- potassium gallium selenide (KGaSe$_{2}$) [C2/c]: r2SCAN+rVV10 mean atomic volume 29 Å^3/atom
- MgAg$_{2}$SiSSe$_{3}$ [Cm], (010) surface plane, 8.1 Å film: DFT-HSE06 CBM depth below vacuum 3.9 eV
- molybdenum carbide (Mo$_{2}$C) [Pnnm], (001) surface plane, 10.5 Å film: PET-MAD-S 1.6 (machine-learned potential) E$_{surf}$ 3.1 J m⁻²
- CdInAsS [R3m], (11$\bar{2}$0) surface plane, 12.7 Å film: HISS CBM depth below vacuum 4.0 eV
- La-Pt-Zn compound La$_{2}$Pt$_{3}$Zn$_{2}$ [P2$_{1}$/m], neutral vacancy on the lanthanum sublattice (12-fold site), 28-atom cell: DFT-HSE06 D(E) averaged from about 0.4 eV below to about 0.4 eV above E$_{F}$ 0.351 states/eV per atom
- Bi$_{2}$Sb$_{2}$STe$_{5}$ [P2/m], two-dimensional crystal, 2 layers: rVV10 CBM depth below vacuum 4.8 eV
- Al$_{5}$NAs$_{4}$ [Cm], (010) surface plane, 7.7 Å film: DFT (LDA) CBM depth below vacuum 4.1 eV
- 4H(b)-TaSe$_{2}$, gold replacing tantalum (site 1 of 2), 25% Au: r2SCAN+D3(BJ) unit cell dimension a 3.506 Å, c-axis lattice parameter 25.13 Å, ⟨d$_{NN}$⟩ (dopant site, 6-fold coordination) 2.560 Å, lattice volume change on a per-atom basis 1.927 %
- TiCoAl [I4mm], (100) surface, 4.2 Å film: DFT-PBEsol magnetic moment per atom 0.5 μ_B/atom
- InSiTe$_{3}$ [P$\bar{3}$1m]: r2SCAN+rVV10 unit cell dimension a 7.095 Å, c-axis lattice parameter 7.232 Å
- pyrite-type ZnO$_{2}$: OFR2 calculated largest eigenvalue gap in the neighborhood of the Fermi level 2.442 eV, calculated E$_{LUMO}$ − E$_{HOMO}$ 2.442 eV; vs experiment: ZnO2 (Pa-3): band gap = 4.6 eV (nanostructure, optical absorption)
- lanthanum gold sulfide (LaAuS$_{2}$) [Pnnm], tellurium replacing sulfur, 1 in 16: r2SCAN+D4+SOC (remark: doubtful: it includes the strain energy of another functional's geometry) substitutional energy 1.3 eV